Q: What does PBEsol give for ScAg2Al3 (P6/mmm, #191)?
A: The density of states within about 0.2 eV of the Fermi level is 0.287 states/eV per atom, the shear modulus (Hill average) is 59.93 GPa, the Young's modulus (Hill average) is 150.0 GPa, the elastic constant C11 is 173.7 GPa, the elastic constant C12 is 52.87 GPa and the elastic constant C13 is 62.04 GPa.

Task: estimate the r2SCAN result for zinc blende Sn0.5Ge0.5.
Answer: density of states within about 0.4 eV of the Fermi level 0.044 states/eV per atom and highest zone-centre vibration of the computed cell 236.0 cm⁻¹

Task: estimate the PBEsol result for MnFeNiGa (F-43m, #216) (under an applied pressure of 10 GPa) (remark: without LO-TO splitting).
Answer: top optical phonon 284 cm-1

Q: What does PBEsol+D3 give for tellurium dioxide (TeO2) (Pmc21, #26)?
A: The computed band gap is 2.79 eV.
In experiments on TeO2 (α, P41212), the optical gap is 3.75 eV.

Task: estimate the LDA (VWN) result for Zr3V2Zn (P4/mmm, #123) (constrained to the Zr3Ti2Zn lattice).
Answer: density of states within about 0.2 eV of the Fermi level 1.727 states/eV per atom

Q: What does r2SCAN give for Ba2Bi2O2S3 (C2/m)?
A: The shortest distance from O to its first shell of neighbours is 2.065 Å and the longest distance from O to its first shell of neighbours is 2.065 Å.

Task: estimate the RS-DDH result for aluminum niobate (AlNbO4) (P21/c, #14) (constrained to the ScNbO4 lattice).
Answer: computed smallest direct gap 3.450 eV

Q: What does HSEsol+SOC give for AlB2-type BaGa2?
A: The volume is 28.1 Å³/atom.

Q: What does HSE06 give for LiCu2PSe4 (I-42m, #121) (remark: doubtful)?
A: The hole mass (harmonic mean over directions) is 0.558 m_e.

Task: estimate the PBEsol result for VAu (P4/nmm, #129) (under an applied pressure of 16 GPa) (remark: without LO-TO splitting).
Answer: top optical phonon 248 cm-1

Task: estimate the r2SCAN result for ordered Sc0.25Ga0.25Al0.5N (Cmmm, #65).
Answer: lattice constant a 5.951 Å, lattice constant b 8.414 Å, lattice constant c 3.000 Å, density 4.968 g/cm³ and mean distance to the nearest neighbour 2.086 Å

Task: estimate the PBEsol result for zinc oxide (ZnO).
Answer: volume 11.8 Å³/atom
In the lab, it shows a volume of 11.90 Å³/atom (298 K, diffraction).